Formula, Space group, System, Method, Remark, Result, experiment
(110) fluorite-type NiSi2 surface, -, slab thickness = 9.6 Å, DFT-PBE, -, N(E) within ~0.2 eV of E_F 0.320 states/eV per atom, -
(11-20) wurtzite AlN surface, P63mc, slab thickness = 9.4 Å, DFT-PBE, -, E_vac − E_VBM 5.82 eV, "AlN (P63mc): ionisation energy 9.5 eV (air-exposed epitaxial film, unchanged after sputter and anneal, synchrotron ARUPS)"
HfZrO4, P21, "(001) surface, 10.5 Å film", DFT-PBE, -, EA 1.43 eV, -
MoRuSi, F-43m, "(110) surface, 8.1 Å film", DFT-r2SCAN, -, N(E) within ~0.2 eV of E_F 0.625 states/eV per atom, -
(001) B-Ta2O5 surface, -, slab thickness = 10.7 Å, DFT-PBEsol, -, E_vac − E_VBM 8.41 eV, -
Pb6S5Se, P-3m1, -, DFT-PBEsol, doubtful: the gap is so narrow that the bands may be inverted, hole conductivity effective mass (directional harmonic mean) 0.096 mₑ, -
(10-10) wurtzite GaAs surface, -, slab thickness = 10.3 Å, HSE06@PBE, -, calculated minimum direct band gap 1.742 eV, "bulk GaAs (zincblende, F-43m): band gap 1.42 eV (300 K, spectroscopic ellipsometry)"
Na3CoO3, I-43m, "zinc dopant on a cobalt site, on 1 of 4 sublattice sites", DFT-PBE, -, total magnetic moment per cell 11 μB; maximum local spin moment 2.428 μB, -
ZrTiSi2, Pmn21, -, DFT-PBE, -, N(E) within ~0.4 eV of E_F 0.366 states/eV per atom, -
Ga2AlInO6, R3, -, rSCAN, doubtful: it includes the strain energy of another functional's geometry, formation enthalpy -2.28 eV atom⁻¹, -
fluorite-type PtGa2, -, "neutral platinum interstitial, calculated in a cell of 24 atoms", revPBE, -, N(E) within ~0.4 eV of E_F 0.386 states/eV per atom, -
(100) GaAlAs2 surface, Pmn21, slab thickness = 10.1 Å, DFT-r2SCAN, -, surface energy σ 0.80 J m-2, -
GaAlO3, R3c, "germanium dopant on a gallium site, on 1 of 8 sublattice sites", DFT-PBEsol, -, substitution energy E_sub 2.72 eV, -
(110) Si2CGe surface, Pmn21, slab thickness = 9.2 Å, DFT-PBE, doubtful: it includes the strain energy of another functional's geometry, surface energy σ 1.26 J m-2, -
2H ε-GaSe, -, -, HSE03, -, calculated maximum gap around the Fermi energy 1.480 eV; calculated highest occupied to lowest unoccupied eigenvalue gap 1.480 eV, band gap 2.0 eV (300 K)
rock-salt CaTe, Fm-3m, "(110) surface, 11.1 Å film", DFT-HSE06, -, calculated minimum direct band gap 2.089 eV, -
YCo4B, P6/mmm, "La substituting for Y (20-fold site), 1 in 6", DFT-PBEsol, -, substitution energy E_sub 0.46 eV, -
Al5GaN6, -, "thin (10-10)-oriented layer, ~9 Å slab cut parallel to the {11-20} planes of the hexagonal parent structure", HSE06@PBE, -, calculated minimum direct band gap 4.114 eV, -
Tl2ZnI2Cl2, P21, -, AM05, -, polycrystalline transverse sound velocity 0.957 km/s; Debye temperature derived from elastic moduli 99.21 K, -
GaAlN2, -, "thin (110)-oriented layer, approximately 8 Å thick, {100} in cubic notation, with boron replacing the outermost aluminum", DFT-PBEsol, -, vacuum work function 5.09 eV, -
InGaTe2, -, "neutral indium vacancy defect in a sheet, calculated in a cell of 36 atoms", DFT-PBEsol, -, distance between the outermost atomic planes 5.349 Å; average outward relaxation of the first-neighbor shell around the defect -0.285 Å; maximum change in position of a host atom 0.510 Å, -
CaF2, Pnma, -, HSE06@PBE, -, calculated VBM–CBM gap 9.63 eV, CaF2 (Fm-3m): band gap 11.8 eV (indirect)
GaAl6P7, Cm, "neutral phosphorus vacancy defect (site 6 of 7), calculated in a cell of 42 atoms", DFT (LDA), "doubtful: the moment doesn't fit the electron count, so bands are partly filled on this k-mesh", total magnetic moment per cell 0.820 μB; maximum local spin moment 0.113 μB, -
(001) rock-salt SnSe surface, Fm-3m, slab thickness = 6.0 Å, PET-OMat-S (machine-learned potential), -, surface energy σ 0.05 J m-2, -
Te11Se, C2, -, PBE+D3(BJ), -, volume per atom 31.5 Å³ per atom, -
(11-20) SrMg2N2 surface, P-3m1, slab thickness = 3.6 Å, PET-OMAD-S (machine-learned potential), -, surface energy σ 1.27 J m-2, -
(11-20) MnFeTe2 surface, P-3m1, slab thickness = 8.3 Å, RPBE, -, net magnetization 1.71 μB/atom, -
L21-Ni2TiAl, -, "neutral aluminum vacancy defect, calculated in a cell of 32 atoms", DFT-PBEsol, -, N(E) within ~0.4 eV of E_F 0.787 states/eV per atom, -
InGaS3, R3c, -, HSE06@PBE, -, calculated minimum direct band gap 1.465 eV, InGaS3 (P61): band gap 2.73 eV (imaging spectroscopic ellipsometry)
InGa2Al3N6, P1, "neutral nitrogen vacancy defect (site 1 of 6), calculated in a cell of 24 atoms", DFT-r2SCAN, doubtful, total magnetic moment per cell 0.374 μB; maximum local spin moment 0.094 μB, -
InN, -, "(11-20) film, about 7 Å thick, with Al for the outermost In", DFT-PBEsol, -, EA 4.47 eV, -
(11-20) HgMg3S2Se2 surface, P3m1, slab thickness = 6.2 Å, DFT (LDA), -, EA 3.70 eV, -